Calculated properties

Task: estimate the r²SCAN result for MgCdZn2Te4 (magnesium cadmium zinc telluride) (I-42m, No. 121).
Answer: formation enthalpy -0.68 eV/atom

Task: estimate the r²SCAN result for NiCoS4 (nickel cobalt sulfide) (P2_1/c, No. 14).
Answer: mean discharge potential against lithium with a lower cut-off of 0.05 V 1.94 V, lithium storage capacity with a lower cutoff voltage of 0.05 V 872 mAh/g and ΔV/V (Li half-cell, discharged to 0.05 V) 132 %

Task: estimate the r2SCAN+rVV10 result for a (130)-oriented surface of Ba2CdAs2 (barium cadmium arsenide) (Cmc2_1, No. 36).
Answer: ionization potential (IP) 3.26 eV

Measurements on FeC2O4·2H2O (C2/c) find a volume of 9.96 Å³/atom (diffraction).
Q: What does r2SCAN+rVV10 give for α-FeC2O4·2H2O?
A: The average volume per atom is 9.1 Å^3/atom.

Task: estimate the r²SCAN result for CaZnF4 (calcium zinc fluoride) (Cmc2_1, No. 36).
Answer: B0 75 GPa

Q: What does r2SCAN+rVV10 give for AgGa(SeO4)2(10-14) surface (R-3, No. 148)?
A: The surface formation energy is 0.49 J m-2.

Task: estimate the r²SCAN result for Eu2ZnGe3 (europium zinc germanide) (P6_3/mmc, No. 194).
Answer: modulus of elasticity in shear 36.3 GPa and tensile modulus 89 GPa

Q: What does r2SCAN+rVV10 give for SrAuP (strontium gold phosphide) (P6_3/mmc, No. 194)?
A: The modulus of elasticity in shear is 44 GPa and the tensile modulus is 110 GPa.